A (001) film of BaMgS2 (thickness ≈ 9 Å, indices referred to the ordered cell, Ca substituted for the outermost Ba) was studied in GGA-PBEsol, where its VBM depth below vacuum equals 5.07 eV.
Within HLE16, the (110) surface of HfS (space group I41md) (17.9 Å film) is found to have a VBM depth below vacuum of 3.46 eV.
a (110)-oriented titanium dioxide-II surface (space group Pbcn) (3.5 Å thick layer) was studied in r²SCAN+rVV10, where its VBM depth below vacuum equals 7.99 eV. Experiment gives TiO2 (P42/mnm) an ionisation energy of 8 eV ((110) face).
Within TASK, a sheet of In2TeS (space group R3m) (2 layers) (remark: doubtful) is found to have a VBM depth below vacuum of 5.98 eV.